* AlSb (F-43m): HSE06+D3 computed direct gap E$_{g}$^dir 2.61 eV, ρ 4.38 g cm⁻³, E$_{compound}$ − E$_{competing}$ phases -179 meV atom⁻¹; vs observed: smallest direct gap = 2.22 eV (zincblende, 298 K, electroreflectance), density = 4.218 g/cm³ (sphalerite)
* GaTeCl (P3m1): HSE06 hybrid DFT computed direct gap E$_{g}$^dir 2.77 eV
* NaNbSeS (P6$_{3}$mc): HSE06 hybrid DFT computed direct gap E$_{g}$^dir 1.64 eV
* TlSbO$_{3}$ (R$\bar{3}$): HSE06 hybrid DFT computed direct gap E$_{g}$^dir 3.39 eV
* LiGaO$_{2}$ (Pmc2$_{1}$): HSE06 hybrid DFT computed direct gap E$_{g}$^dir 4.99 eV; vs observed: LiGaO2 (Pna21): optical gap = 5.6 eV (at an unstated temperature, on a sample made by ion exchange)
* ilmenite KSbO$_{3}$: HSE06 hybrid DFT computed direct gap E$_{g}$^dir 4.81 eV
* Cs$_{6}$LaSc(AsO$_{4}$)$_{4}$ (C2/m): HSE06 hybrid DFT computed direct gap E$_{g}$^dir 5.70 eV
* CaBeH4 (I41/a): HSE06 hybrid DFT computed direct gap E$_{g}$^dir 4.64 eV